DFT results

According to EAM (force field), Fe2PtPdNi4 [No. 47] (remark: without LO-TO splitting) has a highest zone-center phonon of 294 cm-1.
At the LDA level, chalcopyrite CuGaSe2 [No. 122] (+1.6% biaxial strain in the (001) plane) (remark: without LO-TO splitting) shows a highest zone-center phonon of 246 cm-1. As measured, unstrained CuGaSe2 (I-42d) has a highest zone-centre phonon of 257 cm⁻¹ (polarised infrared reflectivity).
According to PBEsol, LaLuO3 [No. 156] (remark: without LO-TO splitting) has a highest zone-center phonon of 517 cm-1.
According to PBE, Pt2Si3 [P63/mmc] (-0.75% biaxial strain in the (0001) plane) (remark: without LO-TO splitting) has a highest zone-center phonon of 340 cm-1.
According to SevenNet-l3i5 (machine-learned potential), Pb2HfSnO6 [I4mm] (remark: without LO-TO splitting) has a highest zone-center phonon of 758 cm-1.
According to GFN1-xTB (tight binding), NaCl-type GaN (remark: without LO-TO splitting) has a highest zone-center phonon of 93 cm-1. When GaN (F-43m) is measured, the highest zone-centre phonon is 552 cm⁻¹.
At the PBE level, InScO3 [R3c] (on the lattice of InAlO3) (remark: without LO-TO splitting) shows a highest zone-center phonon of 774 cm-1.
According to rVV10, NiPS3 [No. 12] (+0.75% biaxial strain in the (001) plane) (remark: without LO-TO splitting) has a highest zone-center phonon of 522 cm-1. As measured, unstrained NiPS3 (monoclinic layered, C2/m) has a highest zone-centre phonon of 588 cm⁻¹ (Raman spectroscopy).
At the MACE-MPA-0+D3(BJ) (machine-learned potential) level, Bi2Te3 [No. 166] (+2.4% biaxial strain in the (0001) plane) (remark: without LO-TO splitting) shows a highest zone-center phonon of 149 cm-1. In experiments on unstrained Bi2Te3 (R-3m), the highest zone-centre phonon is 134 cm⁻¹ (single crystal, 298 K, A1g Raman mode, bulk, Raman spectroscopy).
At the PET-OMat-S+D3(BJ) (machine-learned potential) level, a 2D sheet of ordered HfS1.5Se0.5 (+3% uniaxial strain in its plane, at right angles to a shortest lattice vector, other dimensions held) (remark: without LO-TO splitting) shows a highest zone-center phonon of 311 cm-1.
According to PBE+D3(BJ), CaHBr [P4/nmm] (remark: without LO-TO splitting) has a highest zone-center phonon of 1022 cm-1.
At the LDA level, PbBr2 [No. 166] (remark: without LO-TO splitting) shows a highest zone-center phonon of 126 cm-1.
According to SevenNet-0 (machine-learned potential), In3GaN3As [P3m1] (+2% biaxial strain in the (11-20) plane) (remark: doubtful: it relaxed to a cell whose proportions differ from the given one's by over 8%; without LO-TO splitting) has a highest zone-center phonon of 479 cm-1.
At the PET-OMAD-S (machine-learned potential) level, W2MoSi6 [No. 21] (+1% biaxial strain in the (001) plane) (remark: without LO-TO splitting) shows a highest zone-center phonon of 412 cm-1.
At the MACE-MPA-0 (machine-learned potential) level, GeHfO4 [P321] (remark: without LO-TO splitting) shows a highest zone-center phonon of 912 cm-1.
At the PBE+D3(BJ) level, SiSe2 [No. 72] (-1.5% biaxial strain in the (100) plane) (remark: without LO-TO splitting) shows a highest zone-center phonon of 498 cm-1. When unstrained SiSe2 (bulk chain structure of edge-sharing tetrahedra, Ibam) is measured, the highest zone-centre phonon is 515 cm⁻¹ (Raman).